Computed values

monoclinic InGaSe₂ in Pm
functional: PET-OMat-S+D3(BJ) (machine-learned potential)
remark: without LO-TO splitting
highest-frequency Γ mode without LO–TO splitting: 279 1/cm

Bi2Se3 in Pnma, (100) surface, 11.7 Å film
functional: PBE
conduction band minimum below the vacuum level: 4.37 eV

tetragonal Pd₃Pt₅ in I4/mmm
functional: PBEsol
average DOS within approximately ±0.4 eV of the Fermi level: 1.521 states/eV per atom

orthorhombic Ta₃NbC₃Si in Immm, neutral vacant tantalum site (next to 5 C and 1 Si), 32-atom simulation cell, with respect to the elemental phases
functional: r2SCAN
defect formation energy: 1.28 eV

(010) orthorhombic Al₃AsSb₂ surface in Imm2, 6.3 Å thick
functional: PET-OMat-S (machine-learned potential)
specific surface energy: 0.57 J/m²

rhombohedral Ga₂PAs in R3m, substitutional sulfur on the arsenic site (site 2 of 2), 1 out of 8
functional: PBEsol
lattice parameter along the a axis: 3.932 Å
c: 38.39 Å
avg. dopant–NN distance (4 neighbors): 2.453 Å
relative change in volume per atom: 0.348 %

orthorhombic Pb₃SnO₄ in Pmm2, nanosheet, 1 monolayer
functional: PBE
remark: doubtful
conduction band minimum below the vacuum level: 2.50 eV

(101̄0) 1T-nickel ditelluride surface in P3̄m1, 13.3 Å thick
functional: PBE
vacuum work function: 4.75 eV
lab value: NiTe2 (P-3m1): work function = 4.5 eV (single crystal, (0001) face, 300 K, low-energy cutoff in two-photon photoemission)

monoclinic InGaO3 in C2/m
functional: r2SCANh
calculated minimum vertical band gap: 3.254 eV
lab value: band gap = 3.3 eV (β-Ga2O3 type, approximate)

trigonal In₃Al₃Sb₂PAs₃ in P31m
functional: PET-OMat-S+D3(BJ) (machine-learned potential)
volume: 27.0 Å³/atom

C15 NbCr₂ in Fd3̄m
functional: optB88-vdW
remark: doubtful
average DOS within approximately ±0.4 eV of the Fermi level: 1.029 states/eV per atom

Y2O3 in R-3c
functional: PBE
formation energy: -3.53 eV atom⁻¹
lab value: Y2O3 (α, Ia-3): formation enthalpy = -1905.4 kJ/mol (298 K)